C6H11N3O6 (P-1): theory against experiment

Volume
- calculated, r2SCAN+rVV10: 8.66 Å³/atom
- experiment: 9.32 Å³/atom (173 K, diffraction)